crystal  space group  theory  volume [Å³ per atom]  experiment
SrMn2As2  P-3m1  DFT (r2SCAN)  23.2  -
Al2Pd  Fm-3m, No. 225  revTPSS  17.1  -
GdCaO2  I4_1/amd, No. 141  DFT (r2SCAN)  14.1  -
ZrTa2C3  Immm  DFT (r2SCAN)  11.7  -
MgSbF5  P21/c  DFT (r2SCAN)  13.7  -
Hf3Sr2O8  C2/m, No. 12  hybrid DFT (HSE06)  15.2  -
FeCuAgO4  C2/m, No. 12  r2SCAN+U  11.7  -
VMgO3  P-1, No. 2  DFT (r2SCAN)  9.9  VMgO3 (Cmmm): volume = 13.88 Å³/atom (diffraction)
filled skutterudite Fe4CeP12  Im-3, No. 204  DFT (r2SCAN)  13.8  -
Al4FeMn3  I4/mmm, No. 139  DFT (r2SCAN)  13.6  -
wurtzite BP  P63mc  r2SCAN+rVV10  11.6  BP (F-43m): volume = 11.77 Å³/atom (diffraction)
VRuTe3  P2_1/m, No. 11  r2SCAN+rVV10  25.4  -
FeBa2O4  P2_1/c, No. 14  DFT (r2SCAN)  16.9  -
ZnLiCsO2  C2/c, No. 15  DFT (r2SCAN)  14.7  -
Sn2Ti3O10  Cmm2, No. 35  DFT (r2SCAN)  11.1  -
GaNiDy3Se7  P6_3, No. 173  DFT (r2SCAN)  23.2  -
Ti3C2H  R3m, No. 160  DFT (r2SCAN)  10.2  -
AuDyGe  P6_3mc, No. 186  DFT (r2SCAN)  20.7  volume = 20.46 Å³/atom (diffraction)
FeGa2O4  Imma  r2SCAN+U  10.4  -
NiFeSb4  P2_1/c, No. 14  DFT (r2SCAN)  20.9  -
TeBr  C2/m, No. 12  rev-vdW-DF2  32.9  -
InLa2O2  I4/mmm, No. 139  DFT (r2SCAN)  23.8  -
Ag2Au2In  C2/c  DFT (r2SCAN)  18.2  -
KGe3As3  Pnma, No. 62  r2SCANh  26.9  -